crystal & symmetry & case & experiment & functional & atomic volume [Å³ per atom] \\
\hline
indium antimonide & P4/mmm & at 0.5 GPa & InSb (F-43m) at ambient pressure: volume = 33.98 Å³/atom (diffraction) & PET-MAD-S 1.6 (machine-learned potential) & 28 \\
villiaumite (sodium fluoride) & - & -0.75% biaxial strain in the (111) plane & unstrained NaF (Fm-3m): volume = 12.49 Å³/atom (341 K, diffraction) & PET-OMat-S (machine-learned potential) & 13 \\
H$_2$CdO$_2$ & P$\bar{3}$m1 & -0.5% uniaxial strain along [0001] & unstrained H2CdO2 (Cm): volume = 9.85 Å³/atom (diffraction) & PBE+D3(BJ) & 10 \\
strontium subnitride & R$\bar{3}$m & - & - & PBEsol & 29 \\
Ba3ZrSn2O9 & P4/mmm & - & - & r2SCAN & 14 \\
CsLaSn$_2$S$_6$ & P4/mmm & - & - & PET-OMat-S (machine-learned potential) & 26 \\
TiNbCo$_4$Al$_2$ & R$\bar{3}$m & - & - & PET-OMat-S (machine-learned potential) & 13 \\
β-LiVAsO5 & - & +0.75% axial strain in the [100] direction & unstrained LiVAsO5 (Pnma): volume = 11.39 Å³/atom (diffraction) & SevenNet-0 (machine-learned potential) & 12 \\
rock salt vanadium carbide & Fm$\bar{3}$m & - & volume = 9.14 Å³/atom (diffraction) & SCAN & 9 \\
W$_4$S$_7$Se & Pm & +0.5% uniaxial strain along [010] & - & PET-MAD-S 1.6+D3(BJ) (machine-learned potential) & 18 \\
Ge3Si & P3m1 & +0.75% biaxial strain in the (0001) plane & - & PET-OMat-S (machine-learned potential) & 23 \\
MgZn$_3$O$_4$ & I$\bar{4}$2m & - & - & rigid-ion Morse (force field) & 12 \\
YInN$_2$ & Pm & - & - & PBEsol & 13 \\
HfZr$_3$O$_8$ & Amm2 & - & - & PET-OMAD-S+D3(BJ) (machine-learned potential) & 11 \\
SnPb$_2$Si$_3$Ge$_6$ & P31m & -0.8% biaxial strain in the (0001) plane & - & r2SCAN & 25 \\
In$_7$GaNSb$_7$ & Cm & - & - & PBEsol & 31 \\